First-principles data

RPBE gives cubic LaLuAl2O6 (lanthanum lutetium aluminum oxide) (space group Fm-3m, No. 225) a ΔEf of -2.9 eV atom⁻¹.
RPBE predicts that NbTi3Si8 (space group Pmm2) has a ΔEf of -0.5 eV atom⁻¹.
r2SCAN gives rhombohedral ordered Sn0.5Ge0.25Si0.25 (space group R3m, No. 160) a ΔEf of 0.2 eV atom⁻¹.
PBE+D3(BJ) predicts that rhombohedral ordered In0.5Ga0.5Te (space group R3m, No. 160) has a ΔEf of -0.3 eV atom⁻¹.
MACE-MPA-0 (machine-learned potential) gives tetragonal NaBiTi2O6 (sodium bismuth titanium oxide) (space group P4mm, No. 99) (remark: doubtful: it relaxed to a cell whose proportions differ from the given one's by over 8%) a ΔEf of -2.6 eV atom⁻¹.
SevenNet-0 (machine-learned potential) gives ZrW2MoN4 (space group P2/m) a ΔEf of -0.6 eV atom⁻¹.
Measurements on CuAl (C2/m) find a formation enthalpy of -9.8 kcal/mol (298 K). SevenNet-0 (machine-learned potential) predicts that CuAl (space group Pm-3m) has a ΔEf of -0.2 eV atom⁻¹.
When MgNb2O6 (Pbcn) is measured, the formation enthalpy is -2576 kJ/mol, or -2.966 eV/atom (powder, DSC heat of reaction of MgO with Nb2O5). LDA gives MgNb2O6 (space group P-421m) (remark: doubtful: it includes the strain energy of another functional's geometry) a ΔEf of -3.2 eV atom⁻¹.
PET-MAD-S 1.6 (machine-learned potential) gives Al6N5P (space group P3m1) a ΔEf of -1.3 eV atom⁻¹.
PET-MAD-S 1.6 (machine-learned potential) predicts that trigonal SrCa2F6 (strontium calcium fluoride) (space group P-3m1, No. 164) has a ΔEf of -4.3 eV atom⁻¹.
PBE predicts that monoclinic ordered Rb0.5K0.5HoS2 (space group C2/m, No. 12) has a ΔEf of -1.8 eV atom⁻¹.
LDA gives Pb5C4Ge (space group R3m) a ΔEf of 1.3 eV atom⁻¹.
When SrB6 (Pm-3m) is measured, the formation enthalpy is -50.4 kcal/mol (298 K). PBE predicts that SrB6 (space group Pm-3m) has a ΔEf of -0.5 eV atom⁻¹.
PBE predicts that Ca2In2O5 (space group C2/c) (remark: doubtful: it includes the strain energy of another functional's geometry) has a ΔEf of -2.0 eV atom⁻¹.
LDA gives orthorhombic InSnBr3 (indium tin bromide) (space group Pnma, No. 62) a ΔEf of -1.0 eV atom⁻¹.
LDA predicts that orthorhombic ordered Al2Ge0.5Si0.5S5 (space group Pmn2_1, No. 31) (remark: doubtful: it includes the strain energy of another functional's geometry) has a ΔEf of -0.9 eV atom⁻¹.
rev-vdW-DF2 gives Ge2ScGaTe5 (space group P3m1) a ΔEf of -0.4 eV atom⁻¹.
SCAN gives NbTiO4 (space group P4/mmm) (remark: doubtful: it includes the strain energy of another functional's geometry) a ΔEf of -2.9 eV atom⁻¹.
r2SCAN gives rhombohedral ordered Al0.5Ga1.5O3 (space group R3, No. 146) a ΔEf of -2.4 eV atom⁻¹.
PBEsol predicts that tetragonal BLiS2 (space group I-42d, No. 122) (remark: doubtful: it includes the strain energy of another functional's geometry) has a ΔEf of -0.8 eV atom⁻¹.
PBE predicts that Ti2TaAlRu4 (space group P4/mmm) has a ΔEf of -0.7 eV atom⁻¹.
LAK predicts that trigonal Cs2NaCl3 (cesium sodium chloride) (space group P-3m1, No. 164) has a ΔEf of -2.2 eV atom⁻¹.
PBEsol predicts that orthorhombic Fe-Ni compound Fe4Ni (space group Fmmm, No. 69) has a ΔEf of 0.0 eV atom⁻¹.
PBEsol predicts that FeCoSn2 (space group P2/m) has a ΔEf of -0.1 eV atom⁻¹.
PBEsol gives monoclinic ordered Sn0.5Si0.5S2 (space group C2, No. 5) a ΔEf of -0.4 eV atom⁻¹.
PBEsol+D3(BJ) predicts that hexagonal ordered CdCl1.5Br0.5 (space group P-6m2, No. 187) has a ΔEf of -0.9 eV atom⁻¹.
PBE+U predicts that orthorhombic CsBaNiO3 (cesium barium nickel oxide) (space group Cmce, No. 64) has a ΔEf of -1.8 eV atom⁻¹.
LAK gives orthorhombic ordered Zr0.5Ti0.5Si (space group Pmc2_1, No. 26) (remark: doubtful: it includes the strain energy of another functional's geometry) a ΔEf of -0.8 eV atom⁻¹.
PBEsol gives monoclinic Ti-Ta-Co compound Ti2TaCo3 (space group Cm, No. 8) a ΔEf of -0.2 eV atom⁻¹.
PBEsol predicts that trigonal ordered Mg0.5Zn0.5O (space group P3m1, No. 156) has a ΔEf of -2.1 eV atom⁻¹.
SCAN predicts that SrZn2As2 (space group P-3m1) (remark: doubtful: it includes the strain energy of another functional's geometry) has a ΔEf of -0.7 eV atom⁻¹.
PET-OMat-S (machine-learned potential) predicts that monoclinic W-Cr compound W7Cr (space group C2/m, No. 12) has a ΔEf of 0.0 eV atom⁻¹.